First-principles data

CaHf2Ir2 (Fmmm, #69); DFT (PBEsol); volume 22 Å³/atom
antifluorite rubidium selenide; DFT (PBEsol); volume 42 Å³/atom; vs observed: volume 42.97 Å³/atom (diffraction)
HfIrSi2 (Pmn21, #31); PET-OMat-S (machine-learned potential); volume 15 Å³/atom
Ga7P2As4Sb (R3m, #160); GFN1-xTB (tight binding); volume 24 Å³/atom
CaSb2SnO6 (R3, #146); DFT-LDA; volume 15 Å³/atom
RbAu3Si (R3m); optB88-vdW; volume 24 Å³/atom
AlB2PAs2 (Imm2, #44); PET-OMat-S (machine-learned potential); volume 16 Å³/atom
Pb3SnS4 (Amm2), +1.6% biaxial strain in the (001) plane; optB86b-vdW; volume 26 Å³/atom
ordered In0.75Al0.25N (Pm, #6); BEEF-vdW; volume 15 Å³/atom
Co4Al3Sn (P4/mmm, #123); MACE-MPA-0 (machine-learned potential); volume 12 Å³/atom
Y2AlSi2 (Immm, #71), -1% isotropic strain within the (001) plane; DFT-LDA; volume 19 Å³/atom; vs observed: unstrained Y2AlSi2 (Immm): volume 20.17 Å³/atom (diffraction)
MgZnO2 (P3m1); DFT (r2SCAN); volume 12 Å³/atom
La2BiO2 (I4/mmm, #139); vdW-DF-C09; volume 23 Å³/atom
NaLiScMnSe4 (P2/m, #10); PET-OMat-S (machine-learned potential); volume 22 Å³/atom
BeHg2Zn2Te5 (R3m, #160); PET-OMat-S (machine-learned potential); volume 31 Å³/atom
LuInSi2O7 (C2, #5); DFT (r2SCAN); volume 12 Å³/atom
Ti6Mn3TlIn2 (Cmmm, #65); DFT (r2SCAN); volume 16 Å³/atom
BeO (P42/mnm); PET-MAD-S 1.6 (machine-learned potential); volume 7 Å³/atom; vs observed: volume 6.97 Å³/atom (diffraction)
CaPd3Ge (P4mm); DFT (r2SCAN); volume 19 Å³/atom
ScGa2AlO6 (R-3, #148); MACE-MPA-0 (machine-learned potential); volume 11 Å³/atom
rock-salt tin selenide; DFT (PBEsol); volume 26 Å³/atom; vs observed: volume 27.27 Å³/atom (diffraction)
ZrPdGeSi (Pmn21, #31); DFT (r2SCAN); volume 17 Å³/atom
TaGaSeCl4 (C2, #5); rVV10; volume 27 Å³/atom
SrInAlGe2 (P3m1, #156); DFT (PBEsol); volume 24 Å³/atom